DFT (PBE) run on Ba3Zr2SnO9 [Cmmm] finished: formation energy = -2.93 eV per atom
DFT (PBEsol) run on InAlN2 [P3m1], neutral N vacancy (next to 1 Al and 3 In), 36-atom cell, from the pure elements (remark: doubtful: it includes the strain energy of another functional's geometry) finished: ΔE_f = 1.93 eV
DFT-LDA run on (110) CsCl-type RuSi surface, 16.6 Å slab finished: work function = 5.24 eV
r2SCAN+D3(BJ) run on SnGe₆C [P3m1, #156], antimony replacing tin, 1 out of 4 finished: density of states N(E) averaged over approximately E_F ± 0.4 eV = 0.102 states/eV per atom
DFT (PBE) run on Sn2Sb2Se5 [Cm], (010) surface, 11.8 Å film finished: electron affinity = 3.78 eV
r2SCAN meta-GGA run on GaSe [P-6m2], sheet, 1 layer finished: IP = 6.13 eV [experimental value: GaSe (P-6m2): ionisation energy = 5.4 eV (ultraviolet photoemission in ultrahigh vacuum)]
DFT (PBE) run on tetragonal Pt₂Si finished: formation energy = -0.72 eV per atom [experimental value: formation enthalpy = -190 kJ/mol (298.15 K, calorimetry)]
PBE+D3 run on (001) ordered Sn₀.₅Ge₀.₂₅Si₀.₂₅ surface [C2/m, #12], 15.0 Å film with H-terminated surfaces finished: electron affinity = 4.19 eV
DFT (PBE) run on HfTa2Nb2C5 [Cm] finished: density of states N(E) averaged over approximately E_F ± 0.2 eV = 0.304 states/eV per atom
DFT (PBEsol) run on CsRbPdCl6 [F-43m] finished: cell volume per atom = 27.6 Å3/atom
r2SCAN meta-GGA run on (010) ordered CoAs₀.₅Sb₀.₅ surface [Cm, #8], 16.4 Å slab (remark: doubtful: it includes the strain energy of another functional's geometry) finished: surface formation energy = 1.24 J m⁻²
PBE+D3(BJ) run on ZrSnS₂Se₂ [P2/m, #10] finished: cell volume per atom = 23.8 Å3/atom
DFT-LDA run on (100) Y₂BiO₂ surface [I4/mmm, #139], 9.7 Å slab finished: density of states N(E) averaged over approximately E_F ± 0.2 eV = 0.184 states/eV per atom
DFT (PBEsol) run on (112̄0) InScNP surface [R3m, #160], 3.8 Å slab finished: electron affinity = 3.44 eV
RPBE run on RbHgF₃ [Pm3̄m, #221] finished: bulk modulus = 54 GPa
DFT-LDA run on phenacite-type Ge₃N₄, neutral germanium vacancy, supercell size: 28 atoms finished: net μ_spin per cell = 4 μ_B, maximum site-projected spin moment = 0.817 μ_B
DFT (PBEsol) run on MoRu2Co [P4/mmm], Ti substituting for Mo, 25% Ti finished: density of states N(E) averaged over approximately E_F ± 0.4 eV = 0.938 states/eV per atom
DFT-LDA run on (100) Co₂NiSi₆ surface [Immm, #71], 3.8 Å slab finished: work function = 4.89 eV
DFT (PBEsol) run on CsInO₂ [P6₃/mmc, #194] finished: cell volume per atom = 16.7 Å3/atom
DFT (PBE) run on NbCoSn [I4̄m2, #119], neutral cobalt vacancy, 24-atom supercell at -1.5% (001) epitaxial strain (remark: doubtful) finished: net μ_spin per cell = 0.452 μ_B, maximum site-projected spin moment = 0.093 μ_B
revTPSS run on CsCl-type RuAl, germanium replacing aluminum, 1 out of 16 finished: density of states N(E) averaged over approximately E_F ± 0.4 eV = 0.695 states/eV per atom
DFT (PBEsol) run on (101̄0) CdMnTe₂ surface [P3̄m1, #164], 7.3 Å slab (remark: not the ground state; doubtful: it includes the strain energy of another functional's geometry) finished: surface formation energy = 0.42 J m⁻²
LDA (VWN) run on LuGa₃, slab model of the (111) surface, ~10 Å thick, outermost Ga replaced by In (remark: doubtful) finished: density of states N(E) averaged over approximately E_F ± 0.2 eV = 0.479 states/eV per atom
CHGNet 0.3.0 (machine-learned potential) run on (100) WAs₂ surface [C2/m, #12], 8.0 Å slab finished: surface formation energy = 0.64 J m⁻²
DFT (PBE) run on ordered Si₀.₈₇₅Ge₀.₁₂₅ [P4̄3m, #215] finished: calculated E_g = 0.42 eV
DFT (PBEsol) run on ordered Sc₀.₅Ga₀.₅N [Imma, #74], neutral gallium vacancy (site 1 of 2), 32-atom supercell, elemental reference states finished: ΔE_f = 5.73 eV
r2SCAN+rVV10 run on TaMo₂ReS₈ [Pmm2, #25], bromine replacing sulfur (next to 1 Mo and 2 Ta), 1 out of 16 (remark: doubtful: it includes the strain energy of another functional's geometry) finished: substitution energy = 0.10 eV
PBE+D3(BJ) run on ZrSSe [P6₃mc, #186] finished: formation energy = -1.36 eV per atom
PBE0@PBE run on Ge2N2O [Cmc21], (110) surface, 9.8 Å film finished: electron affinity = 3.63 eV
rev-vdW-DF2 run on WMo₂S₄Se₂ [P3m1, #156], neutral selenium vacancy (next to 3 Mo), supercell size: 36 atoms finished: mean outward NN displacement Δr around the defect = -0.056 angstrom, largest displacement of a host atom = 0.059 angstrom
revPBE run on (112̄0) WP surface [P6̄m2, #187], 9.6 Å slab finished: work function = 4.55 eV
DFT (PBE) run on Hf₃NbTi₄Si₈ [Pmm2, #25] finished: formation energy = -0.46 eV per atom